Simulation summary

| crystal | space group | functional | average volume per atom [Å³ per atom] | expt. |
|---|---|---|---|---|
| HfSiO4 | P21/c | MACE-MPA-0 (machine-learned potential) | 10.1 | HfSiO4 (I41/amd): volume = 10.73 Å³/atom (diffraction) |